Crystal  Space group  System  Theory  Remark  Result  measured
CsK<sub>3</sub>H<sub>3</sub>Br  Pmmm  -  PET-MAD-S 1.6 (machine-learned potential)  doubtful: the cell and its end members may not have kept one structure  energy of mixing from Cs4H3Br and K4H3Br in the Pmmm structure 8.707 meV/atom  -
Ta2Pt2In  I4/mmm  -  PET-OMAD-S (machine-learned potential)  -  shear modulus (Hill average) 30.36 GPa; Young's modulus (Hill average) 85.68 GPa; elastic constant C11 211.6 GPa; elastic constant C12 165.6 GPa; elastic constant C13 149.4 GPa; elastic constant C33 155.3 GPa  -
Sn<sub>4</sub>CGe<sub>3</sub>  P-4m2  -  HSE  without LO-TO splitting  highest zone-center phonon 450 cm-1  -
AgVF<sub>6</sub>  C2/m  -  GGA-PBEsol  -  volume 15.9 Å³/atom  -
Ba<sub>2</sub>MgInZn<sub>2</sub>Ga<sub>4</sub>  C222  -1.5% biaxial strain parallel to (001)  r²SCAN  without LO-TO splitting  highest zone-center phonon 247 cm-1  -
Ga<sub>4</sub>Ge<sub>4</sub>Te<sub>3</sub>S  Pm  -  LDA  -  volume 25.9 Å³/atom  -
SrCa<sub>2</sub>Te<sub>3</sub>  P-3m1  -  GGA-PBEsol  -  volume 32.7 Å³/atom  -
KNaTe  P-62m  -  HSE  -  electron effective mass 0.22 m_e  -
YZnAsO  P4/nmm  -  evGW0@r2SCAN  -  theoretical band gap 1.91 eV  band gap 1.9 eV (optical)
Cu<sub>3</sub>ScS<sub>4</sub>  Cmmm  -  r²SCAN  -  density 4.787 g/cm³; mean distance to the nearest neighbour 2.450 Å; lattice constant a 7.095 Å; lattice constant b 9.891 Å; lattice constant c 3.597 Å; mean distance from the Cu site to its 6 nearest neighbours 2.494 Å  -
Mg<sub>2</sub>NiN<sub>2</sub>  Fmmm  -  GGA-PBEsol  doubtful: it relaxed to a cell whose proportions differ from the given one's by over 8%  formation energy -0.44 eV/atom  -
Zn4S3Te  R3m  -1.5% uniaxial strain along [0001]  HSE  -  theoretical smallest direct gap 1.261 eV; energy relative to the unstrained cell 1.687 meV/atom; uniaxial stress, positive in tension -1.616 GPa  -
zinc blende indium phosphide  -  -2% biaxial strain parallel to (110)  r2SCAN0  -  theoretical band gap 2.49 eV  unstrained InP (sphalerite, F-43m): band gap 1.35 eV (at Γ)
InBiTe2  R3m  -  PET-MAD-S 1.6 (machine-learned potential)  -  volume 34.8 Å³/atom  -
ordered Mg<sub>0.2</sub>Zn<sub>0.8</sub>S  I-4m2  -  r²SCAN  without LO-TO splitting  highest zone-center phonon 411 cm-1  -
Ag<sub>5</sub>Sn  R32  -  HSE12  -  theoretical band gap 0.00 eV  -
LiVF6  Fm-3m  -  PET-MAD-S 1.6 (machine-learned potential)  -  lowest optical phonon at the zone centre (negative if imaginary) -58.51 cm⁻¹  -
Ca<sub>3</sub>NF<sub>3</sub>  P2<sub>1</sub>/m  -  PET-MAD-S 1.6 (machine-learned potential)  without LO-TO splitting  highest zone-center phonon 507 cm-1  -
ScZn2SbS5O  P1  -  LDA  doubtful  hole mass (harmonic mean over directions) 1.081 m_e  -
beta-cristobalite aluminum phosphate  -  -  GGA-PBEsol  -  Poisson's ratio (Hill average) 0.362; longitudinal speed of sound in a polycrystal 9.557 km/s; transverse speed of sound in a polycrystal 4.438 km/s; elastic Debye temperature 571.2 K  AlPO4 (α-quartz type, P3121): Poisson's ratio 0.09 (298 K, Hill average from single-crystal constants, ultrasonic pulse), longitudinal speed of sound 5.29 km/s (298 K, Hill average from single-crystal constants, ultrasonic pulse), transverse speed of sound 3.55 km/s (298 K, Hill average from single-crystal constants, ultrasonic pulse), Debye temperature 492.5 K (298 K, from elastic constants, ultrasonic pulse)
In4Sn  C2/m  -0.75% biaxial strain in the (001) plane  PET-OMat-S (machine-learned potential)  -  volume 27.5 Å³/atom  -
PdSnIn<sub>2</sub>  Cmmm  -  r²SCAN  -  formation energy -0.12 eV/atom  -
copper(II) sulfide  P6<sub>3</sub>mc  -  GGA-PBEsol  -  volume 16.8 Å³/atom  CuS (P63/mmc): volume 17.04 Å³/atom (diffraction)
NbCoP  P-62m  -  GGA-PBEsol  -  lowest optical phonon at the zone centre (negative if imaginary) 162.9 cm⁻¹; resistivity from phonons at 300 K (in the basal plane) 92.47 μΩ cm; resistivity from phonons at 300 K (along c) 90.47 μΩ cm; electron-phonon coupling constant λ 0.399; electrons' mean free path at 300 K 2.728 nm  -
L12 Pt<sub>3</sub>Cd  -  -  MS-B86bl  -  volume 15.8 Å³/atom  -
fcc copper  -  -2% uniaxial deformation along [001]  AM05  -  density of states within about 0.2 eV of the Fermi level 0.295 states/eV per atom; mean Fermi velocity 11.00 10⁵ m/s; Drude plasma energy (mean over directions) 9.145 eV; Drude plasma energy (in the basal plane) 9.158 eV; Drude plasma energy (along c) 9.119 eV; resistivity times mean free path, ρλ (mean over directions) 6.506 10⁻¹⁶ Ω m²  unstrained Cu (Fm-3m): plasma energy 9.3 eV (optical constants), plasma energy 9.04 eV (unscreened Drude value), plasma energy 8.8 eV (Drude fit to optical data)
TiPtSi  P-62m  -  PET-OMat-S (machine-learned potential)  -  lowest optical phonon at the zone centre (negative if imaginary) 67.93 cm⁻¹  -
BaTiAs<sub>2</sub>O<sub>8</sub>  C2/m  -  HSE  -  volume 15.0 Å³/atom  -
Mg<sub>2</sub>Sc<sub>2</sub>Ag<sub>3</sub>  R-3m  lattice fixed to that of Mg<sub>2</sub>Sc<sub>2</sub>Pt<sub>3</sub>  GGA-PBEsol  -  resistivity from phonons at 300 K (in the basal plane) 30.18 μΩ cm; resistivity from phonons at 300 K (along c) 24.83 μΩ cm; electron-phonon coupling constant λ 0.294; electrons' mean free path at 300 K 7.143 nm  -
molybdenum mononitride  Pnma  -  r2SCAN+SOC  -  density of states within about 0.4 eV of the Fermi level 0.378 states/eV per atom  -
Y<sub>2</sub>TiNbGe<sub>2</sub>  P-4m2  -  HSE  -  lowest optical phonon at the zone centre (negative if imaginary) 113.2 cm⁻¹  -
Te3SeO8  Ama2  -  r2SCAN+D3(BJ)  -  mean distance from Te to its 3 nearest neighbours 1.911 Å  -